First-principles data

compound, symmetry, case, method, volume [Å³ per atom], expt.
half-Heusler MgPtSb, -, -, PET-OMat-S (machine-learned potential), 21.4, -
3R graphite (C), -, -, r²SCAN+rVV10, 8.7, volume = 8.74 Å³/atom (diffraction)
ZrAs2O6F2, "P-3m1, #164", under an applied pressure of 8 GPa, r²SCAN+D3(BJ), 11.8, -
CoNiTe4, P21/c, -, DFT-PBEsol, 20.4, -
Nb3Mo5, C2, -, r²SCAN+SOC, 16.4, -
Zr2N, I41/amd, -, PET-OMat-S (machine-learned potential), 16.5, -
HfS, "I4_1md, #109", -, B3PW91, 16.9, -
LaInSe3, P21/m, -, PET-OMAD-S (machine-learned potential), 28.7, -
PdFeOTe, P4/nmm, -, DFT-PBEsol, 15.5, -
Al2TaC3, "P-3m1, #164", -, DFT-HSE06, 10.2, -
Ag4Al, "I4/m, #87", -, DFT-r2SCAN, 16.8, -
SrCaCu2Ga2, "P-3m1, #164", -, vdW-DF3-opt1, 20.9, -
FrLuSe2, "P6_3/mmc, #194", -, PET-MAD-S 1.6 (machine-learned potential), 32.5, -
NaAgO2, "C2/m, #12", -, PBEsol+D3, 12.6, -
RuPt3, "P4/mmm, #123", -, r²SCAN+SOC, 14.8, -
GeSi5N8, "F-43m, #216", under uniaxial strain of -0.8% in the [111] direction, r²SCAN+D3(BJ)-ATM, 8.4, -